Computed values

[r2SCAN+rVV10] InCl in P2_13: cell volume per atom = 29.3 Å3/atom
[HSEsol] KAgTe2 in P4/mbm: enthalpy of formation = -0.44 eV/atom
[r²SCAN] ThP2 in P4/nmm: enthalpy of formation = -1.17 eV/atom
[r²SCAN] Mn3CuZn in I4mm: calculated electronic band gap = 0.00 eV
[HSE06] CsRb2CuO2 in I4/mmm: calculated lowest direct bandgap = 2.68 eV, mass density = 4.29 g/cm^3, energy relative to the most stable decomposition products = 28 meV per atom
[r²SCAN] MoAs2P2 in C2/c: cell volume per atom = 18.0 Å3/atom
[r2SCAN+rVV10] Mg4TeSe2S in I-42m: total magnetic moment per atom = 0.00 μB/atom
[HSE06] K2NaCrF6 in Fm-3m: calculated lowest direct bandgap = 5.99 eV
[DD-r2SCANH with spin-orbit coupling] MgIn2F4 in I4/mmm: calculated electronic band gap = 4.06 eV
[HSE06] VBr3 in C2/c: maximum local moment m_max = 1.79 Bohr magnetons, magnetic polarization J = 0.00 T
[r2SCAN+U] Mg4Co2PtO8 in I4/mmm: maximum altermagnetic spin splitting = 0.36 eV, mean altermagnetic band splitting = 0.051 eV, E(lowest non-altermagnetic order) − E(lowest altermagnetic order) = 22.8 meV per magnetic atom
[r²SCAN] NaTa2S4 in Pmm2: calculated electronic band gap = 0.00 eV
[r²SCAN] Li2EuNbO2N2 in Fmm2: calculated electronic band gap = 0.50 eV
[r²SCAN] Mo3Ni3Ge2P in P-62m: calculated electronic band gap = 0.00 eV
[PBE] SrTl2 in P6_3/mmc: cell volume per atom = 33.0 Å3/atom [observed: volume 30.53 Å³/atom (diffraction)]
[HSE06] CdZn2P2 in P-3m1: calculated electronic band gap = 0.10 eV
[r2SCAN+rVV10] CsZnFeSe3 in Ama2: enthalpy of formation = -0.86 eV/atom
[PBE] AgNiF4 in P-1: mass density = 4.80 g/cm^3, energy relative to the most stable decomposition products = 29 meV per atom, cohesive energy Ec = 3.39 eV/atom, total density of states (TDOS) at EF = 0.45 per eV per atom
[r2SCAN+rVV10] Li2CdSiS4 in Pmn2_1: mass density = 2.88 g/cm^3, energy relative to the most stable decomposition products = -30 meV per atom, cohesive energy Ec = 3.85 eV/atom [observed: density 2.88 g/cm³ (orthorhombic, X-ray density)]
[r2SCAN+U] Cs4Rb3Fe2F11 in I4mm: enthalpy of formation = -2.84 eV/atom
[r²SCAN] CsRbO in P2/m: mass density = 4.06 g/cm^3, energy relative to the most stable decomposition products = 21 meV per atom, cohesive energy Ec = 2.49 eV/atom
[r2SCAN+rVV10] CaGeI4 in C2/m: total magnetic moment per atom = 0.00 μB/atom
[r²SCAN] Fe3Ni20B6 in Fm-3m: enthalpy of formation = -0.23 eV/atom
[r²SCAN] Ca(O2)2 in Cmmm: calculated lowest direct bandgap = 0.82 eV
[r2SCANh] LaPtAs in P6_3/mmc: calculated electronic band gap = 0.00 eV
[DD-RSH-CAM with spin-orbit coupling] InGaS2 in P63mc: calculated electronic band gap = 2.39 eV
[r²SCAN] Co3S4 in P-3m1: total magnetic moment per atom = 0.00 μB/atom
[r²SCAN] Li3MnN2 in I-42d: total magnetic moment per atom = 0.00 μB/atom
[r2SCAN+U] Ni2PdO4 in Cmmm: total magnetic moment per atom = 0.00 μB/atom
[r²SCAN] Ir2Be2Si in I4/mmm: mass density = 12.62 g/cm^3, cohesive energy Ec = 5.85 eV/atom, total density of states (TDOS) at EF = 0.169 per eV per atom
[r²SCAN] LiCuAl2Se4 in Pc: total magnetic moment per atom = 0.00 μB/atom
[r²SCAN] PbLu2O4 in Cmcm: mass density = 10.17 g/cm^3, cohesive energy Ec = 6.26 eV/atom